Simulation summary

Calculations on ZrSnSe₄ in P-3m1 with PBE+D3(BJ) yield a calculated band gap of 0.2 eV.
Calculations on Gd₂CuO₄ in I4/mmm with DFT-PBEsol yield a calculated band gap of 0.0 eV. In the lab, Gd2CuO4 (I4/mmm) shows an optical gap of 1.36 eV.
With DFT-PBE, we obtain for Hf2ZrTi2N5 in R-3m a calculated band gap of 0.0 eV.
With DFT-PBEsol, we obtain for MgGeN₂ in R3m ((0001) in-plane biaxial strain of -0.75%) a calculated band gap of 0.3 eV. When MgGeN2 (Pna21) is measured, the band gap is 4.28 eV (film, optical transmittance).
With DFT-PBEsol, we obtain for Sn₂GeSeTe₂ in P-3m1 ((0001) in-plane biaxial strain of -0.8%) a calculated band gap of 0.0 eV.
Calculations on RbAgF3 in Pm-3m with DFT-PBEsol yield a calculated band gap of 0.0 eV.
With r2SCAN+rVV10, we obtain for ordered Si₃.₅Ge₀.₅C₃ in R3m (under 1 GPa) a calculated band gap of 0.0 eV.
Calculations on PbSnSSe in P4/mmm with LAK (remark: doubtful: the gap is so narrow that the bands may be crossed or inverted) yield a calculated band gap of 0.1 eV.